Compound & Space group & Theory & Result & experimental value \\
\hline
AuRb3Te & Cmcm & r2SCAN+rVV10 & density 4.48 g/cm3; decomposition energy ΔE$_{d}$ (compound minus competing phases) 93 meV per atom; cohesive energy per atom 2.49 eV per atom & - \\
K2Mg2(CO3)3 & P63/mmc & r2SCAN+rVV10 & total magnetic moment per atom 0.00 Bohr magnetons per atom & - \\
MnSbO$_{4}$ & #2 & GGA-PBE & density 5.88 g/cm3; decomposition energy ΔE$_{d}$ (compound minus competing phases) 55 meV per atom; cohesive energy per atom 4.62 eV per atom & - \\
CuICl & #8 & r2SCAN+rVV10 & volume 26.4 Å3/atom & - \\
KCrO2 & Fd-3m & r2SCAN+U & largest local moment 2.57 μB; spontaneous magnetization 0.73 T; energy advantage of parallel spin alignment over the best alternative arrangement 8 meV per magnetic atom & - \\
Ra$_{2}$SI$_{2}$ & #164 & r2SCAN meta-GGA & volume 47.8 Å3/atom & - \\
Cs2GeXeF6 & I4/mmm & DD-RSH-CAM with spin-orbit coupling & calculated E$_{g}$ 10.29 eV & - \\
Cu$_{2}$ZnSiS$_{4}$ & #31 & r2SCANh & volume 18.0 Å3/atom & volume 18.26 Å³/atom (296 K, diffraction) \\